DFT results

Task: estimate the PET-OMat-S (machine-learned potential) result for Pd3Pt3Ge8 [Pm] (Pm order with 75% unlike pairs).
Answer: energy of formation -0.35 eV per atom

Task: estimate the HSE06+D3 result for C<sub>5</sub>FeO<sub>5</sub> [C2/c] (-1% biaxial strain in the (001) plane).
Answer: volume 15.8 Å³ per atom
When unstrained C5FeO5 (C2/c) is measured, the volume is 16.01 Å³/atom (diffraction).

Q: What does MACE-MPA-0 (machine-learned potential) give for Sc<sub>4</sub>IrCoPd<sub>2</sub> [R-3m]?
A: The energy of formation is -0.80 eV per atom.

Task: estimate the r²SCAN result for Fe<sub>3</sub>Pd<sub>5</sub> [Cmmm] (spins alternating (100) planes).
Answer: density 10.28 g/cm³ and mean distance to the nearest neighbour 2.656 Å

Task: estimate the SevenNet-0 (machine-learned potential) result for RuCo3Ni3 [R3m].
Answer: energy of formation 0.09 eV per atom

Q: What does MACE-MPA-0 (machine-learned potential) give for ordered Mg<sub>0.375</sub>Hg<sub>0.625</sub>S [R3m]?
A: The bulk modulus is 51 GPa.

Q: What does r²SCAN give for CdAg<sub>3</sub> [P6<sub>3</sub>/mmc] (on the lattice of PdAg3)?
A: The mean distance to the nearest neighbour is 2.851 Å and the mean distance from the Cd site to its 12 nearest neighbours is 2.870 Å.

Q: What does r2SCAN+D3(BJ) give for Ga<sub>2</sub>AlNAs<sub>2</sub> [P-3m1] (on the lattice of In2AlNAs2)?
A: The density of states within about 0.2 eV of the Fermi level is 0.386 states/eV per atom.

Task: estimate the GGA-PBEsol result for Na<sub>2</sub>NiO<sub>3</sub> [C2/m].
Answer: volume 10.1 Å³ per atom

Q: What does GGA-PBEsol give for Ca<sub>2</sub>AuCu<sub>4</sub>As<sub>3</sub> [P-4m2] (+1.2% biaxial strain in the (001) plane) (remark: doubtful)?
A: The energy relative to the unstrained cell is 1.519 meV/atom.

Task: estimate the r²SCAN result for Na<sub>2</sub>LiCu<sub>3</sub>C<sub>6</sub> [R32] (on the lattice of Na2LiAu3C6).
Answer: median energy of the optical transitions 4.927 eV

Task: estimate the DFT-LDA result for MnFe<sub>2</sub>MgN [P4/mmm] (+2% biaxial strain in the (001) plane).
Answer: density of states within about 0.2 eV of the Fermi level 0.917 states/eV per atom, spin polarisation near the Fermi level -11.97 %, largest spin moment on one atom 1.209 μB, magnetocrystalline anisotropy (positive for an easy axis) -0.039 meV/atom, magnetocrystalline anisotropy per volume (positive for an easy axis) -0.602 MJ/m³ and orbital moment of the most magnetic element 0.024 μB

Q: What does r²SCAN give for Mn<sub>5</sub>Fe<sub>2</sub>Co<sub>7</sub> [P4/mmm]?
A: The net moment is 2.16 μB per atom.

Task: estimate the GGA-PBEsol result for ordered Sc<sub>0.125</sub>Al<sub>0.75</sub>Ga<sub>0.125</sub>N [P3m1].
Answer: volume 11.0 Å³ per atom

Q: What does HSE give for CrNi<sub>5</sub>Cu<sub>2</sub> [I4/mmm] (remark: doubtful: it relaxed to a cell whose proportions differ from the given one's by over 8%)?
A: The energy of formation is 0.02 eV per atom.

Task: estimate the GGA-PBEsol result for BaSrIrO<sub>4</sub> [I4mm].
Answer: spin polarisation near the Fermi level -8.10 % and largest spin moment on one atom 0.181 μB

Q: What does r²SCAN give for Be<sub>2</sub>Mg<sub>5</sub>S<sub>4</sub>Se<sub>3</sub> [R3m]?
A: The mean electron mass is 0.27 electron masses.

Q: What does SevenNet-0 (machine-learned potential) give for Cs2NbO3F [I4mm]?
A: The volume is 19.7 Å³ per atom.

Task: estimate the r²SCAN result for Nb<sub>2</sub>WMo<sub>4</sub> [Fmm2] (at 4 GPa).
Answer: density of states within about 0.2 eV of the Fermi level 0.516 states/eV per atom

Task: estimate the GGA-PBEsol result for ordered AgIn<sub>0.25</sub>Ga<sub>0.25</sub>Al<sub>0.5</sub>S<sub>2</sub> [Amm2].
Answer: median energy of the optical transitions 5.487 eV

Q: What does rSCAN give for CdSnP<sub>2</sub> [P-4m2]?
A: The calculated band gap is 0.30 eV.
When CdSnP2 (phase not stated) is measured, the band gap is 1.23 eV (77 K, direct, photoluminescence).

Task: estimate the r2SCAN+rVV10 result for HfTiN [P4/nmm].
Answer: density of states within about 0.2 eV of the Fermi level 0.475 states/eV per atom

Task: estimate the Stillinger-Weber (force field) result for ordered Zn<sub>0.5</sub>Cd<sub>0.5</sub>S<sub>0.25</sub>Se<sub>0.25</sub>Te<sub>0.5</sub> [Amm2] (-2.4% biaxial strain in the (001) plane).
Answer: energy relative to the unstrained cell 8.714 meV/atom and mean in-plane stress, positive in tension -2.248 GPa

Q: What does r²SCAN give for Co<sub>2</sub>HfSi<sub>2</sub> [I4/mmm] (+3% uniaxial strain along [110])?
A: The lattice constant a is 3.748 Å, the lattice constant c is 9.458 Å, the density is 8.818 g/cm³, the mean distance to the nearest neighbour is 2.352 Å, the shortest distance from Co to its first shell of neighbours is 2.227 Å and the longest distance from Co to its first shell of neighbours is 2.227 Å.

Q: What does DFT-LDA give for MgAg<sub>2</sub>MnO<sub>4</sub> [P2/m]?
A: The largest spin moment on one atom is 2.685 μB.

Task: estimate the TASK result for CsCl-type RuAl (+1.6% biaxial strain in the (110) plane, other dimensions held).
Answer: density of states within about 0.2 eV of the Fermi level 0.739 states/eV per atom and mean Fermi velocity 6.012 10⁵ m/s

Q: What does OFR2 give for NpAsTe [P4/nmm]?
A: The density of states within about 0.2 eV of the Fermi level is 1.429 states/eV per atom, the spin polarisation near the Fermi level is 86.22 % and the largest spin moment on one atom is 3.510 μB.

Task: estimate the r²SCAN result for In<sub>5</sub>Ga<sub>2</sub>As<sub>7</sub> [R3m].
Answer: elastic constant C44 27.71 GPa, Poisson's ratio (Hill average) 0.278, Vickers hardness (empirical estimate) 4.696 GPa, longitudinal speed of sound in a polycrystal 4.303 km/s, transverse speed of sound in a polycrystal 2.385 km/s and elastic Debye temperature 264.1 K

Q: What does HSE give for Mn<sub>3</sub>O [P6<sub>3</sub>22] (on the lattice of Mn3N)?
A: The calculated band gap is 0.00 eV.

Task: estimate the MACE-MPA-0 (machine-learned potential) result for NpTe [Pm-3m].
Answer: shear modulus (Hill average) 34.56 GPa, Young's modulus (Hill average) 88.52 GPa, elastic constant C11 109.6 GPa, elastic constant C12 46.16 GPa, elastic constant C44 36.60 GPa and Poisson's ratio (Hill average) 0.281

Task: estimate the r²SCAN result for Ca<sub>3</sub>Cu<sub>2</sub>O<sub>5</sub> [Immm] (+1% biaxial strain in the (010) plane, other dimensions held).
Answer: density of states within about 0.2 eV of the Fermi level 0.230 states/eV per atom, energy relative to the unstrained cell 1.761 meV/atom and mean in-plane stress, positive in tension 2.693 GPa

Q: What does SevenNet-0 (machine-learned potential) give for CaIn [Pm-3m]?
A: The bulk modulus is 35 GPa.